Within r2SCAN meta-GGA, W$_{2}$Ti in Cmmm, No. 65 is found to have an electronic density of states near the Fermi level (within about 0.2 eV) of 1.061 states/eV per atom, a direction-averaged Drude plasma frequency of 6.497 eV and a mean ρ$_{0}$ × λ over crystal directions of 6.259 10⁻¹⁶ Ω m².

FeCoSi$_{2}$ in P4/mmm, No. 123 was studied in BLYP, where its total magnetic moment per atom equals 0.25 μ_B/atom.

Within DFT-LDA, CaAgRhH$_{6}$ in F$\bar{4}$3m, No. 216 (+1.5% axial strain in the [001] direction) is found to have an energy difference ΔE with respect to the unstrained lattice of 0.490 meV/atom and a longitudinal stress in uniaxial tension (+) or compression (−) of 1.194 GPa.

Within DFT (PBEsol), CaLiYIn in F$\bar{4}$3m, No. 216 is found to have a frequency of the lowest Γ-point optical mode (negative values denote imaginary frequencies) of 114.3 cm^-1.

KCuH$_{2}$ in C2/m, No. 12 was studied in DFT (PBEsol), where its length of lattice vector a equals 11.05 Å, its b lattice parameter equals 4.617 Å, its lattice parameter c equals 5.607 Å, its calculated density equals 2.811 g/cm3, its mean nearest-neighbour distance equals 1.980 Å and its β (conventional cell) equals 120.2 degrees.

As measured, unstrained MoNi4 (I4/m) has a band gap of 0 eV (metallic, no gap). Within TM, MoNi4 in I4/m (+3% biaxial strain in the (001) plane, other dimensions held) is found to have a theoretical E$_{g}$ of 0.00 eV.

As measured, Mo2C (Pbcn) has an electron–phonon coupling constant of 0.51 (polycrystal, by McMillan's formula, inverted McMillan formula). Within DFT (PBEsol), Mo$_{2}$C in Pnnm, No. 58 is found to have a λ of 0.637 and an electron mean free path λ (300 K) of 4.289 nm.

Within SG4, SrSi2-type BaSi$_{2}$ (-2% equibiaxial strain in (111)) is found to have a frequency of the lowest Γ-point optical mode (negative values denote imaginary frequencies) of 56.98 cm^-1.